Simulation summary

When LaRuIrB2 [I-4m2] is calculated with mBEEF, the volume is 15.5 Å³ per atom.

When α-Sn [Fd-3m] is calculated with mBEEF, the volume is 35.2 Å³ per atom. When Sn (Fd-3m) is measured, the volume is 34.19 Å³/atom (diffraction).